According to PBEsol, La2ZnPtO6 [P21/c] has a calculated band gap of 1.7 eV. According to r2SCAN, tetragonal Bi1 Lu2 N1 [P4/nmm] (under 8 GPa) has a calculated band gap of 0.0 eV. At the AM05 level, trigonal Au2 Ca1 Ge2 Sc1 [P-3m1] shows a calculated band gap of 0.0 eV. At the optB88-vdW level, NiZnCl6 [R-3] shows a calculated band gap of 0.3 eV. According to HSE06, rhombohedral Al1 Ga4 In2 P7 [R3m] has a calculated band gap of 2.0 eV. At the HSE06 level, hexagonal Pu1 Zn2 [P6/mmm] shows a calculated band gap of 0.0 eV. At the HSE06 level, monoclinic Co1 Mn2 O4 S2 [Cm] (uniaxial [010] strain of +1.6%, laterally clamped) shows a calculated band gap of 0.0 eV. According to TASK, monoclinic N1 O1 Ta1 [C2/m] has a calculated band gap of 3.1 eV. When it is measured, the optical gap is 2.15 eV (roughly, at an unstated temperature). At the HSE06 level, triclinic Bi1 Co1 Ga1 In1 La1 [P-1] (Pmmm-ordered) shows a calculated band gap of 0.0 eV. According to v2-sregTM, Ti5Pt [Cmmm] (+3% uniaxial strain along [010]) has a calculated band gap of 0.0 eV. According to HSE06+D3(BJ), orthorhombic C2H6Br5SeTa [Cmc2_1] has a calculated band gap of 2.9 eV. At the TASK level, monoclinic Mg1 S3 Ti1 [C2/c] (same cell size and shape as MgSiS3) shows a calculated band gap of 1.9 eV. According to SCAN, hexagonal Al1 Fe1 Ga1 Ta6 [P-6] (+1% [0001] uniaxial strain) has a calculated band gap of 0.0 eV. According to SCAN, tetragonal Hf4 Mo1 Nb4 [I4/mmm] has a calculated band gap of 0.0 eV. According to HSE06, tetragonal Co1 Cu1 Ni2 Pd4 [P4mm] (remark: doubtful: the cell isn't fully relaxed) has a calculated band gap of 0.0 eV. According to GLLB-SC, monoclinic ordered GaP0.6As0.4 [C2] has a calculated band gap of 2.1 eV. In experiments on GaP0.6As0.4 (alloy, F-43m), the band gap is 2.1 eV (300 K).